DFT results

DFT-PBEsol gives orthorhombic BaZnInGa₂ in Imm2 (remark: without LO-TO splitting) a highest zone-center phonon frequency of 191 cm-1.
MACE-MPA-0 (machine-learned potential) gives cubic Co₃Ga in Fm3̄m a volume of 12 Å³/atom.
DFT-HSE06 predicts that tetragonal PbGeTe₄ in I422 ((001)-plane biaxial strain: +1%, cell clamped out of plane) has a density of states within about 0.2 eV of the Fermi level of 0.081 states/eV per atom, an energy relative to the unstrained cell of 2.209 meV/atom and a mean in-plane stress, positive in tension of 1.127 GPa.
DFT-PBEsol predicts that NaAlSnTe3Se in P1 has a mean electronic relative permittivity of 7.465 and a long-wavelength refractive index (mean over directions) of 2.732.
DFT-r2SCAN predicts that hexagonal FeGeN₂ in P6₃/mmc has a lowest optical phonon at the zone centre (negative if imaginary) of 73.63 cm⁻¹.
DFT-PBEsol gives monoclinic In₃AlGa₂P₆ in C2/m a transverse speed of sound in a polycrystal of 2.386 km/s and an elastic Debye temperature of 303.2 K.
DFT-r2SCAN predicts that V2In in I4/mmm (on the lattice of V2Al) has a calculated band gap of 0.0 eV.
OFR2 gives orthorhombic TaN in Cmcm a volume of 11 Å³/atom. When TaN (P6/mmm) is measured, the volume is 11.28 Å³/atom (diffraction).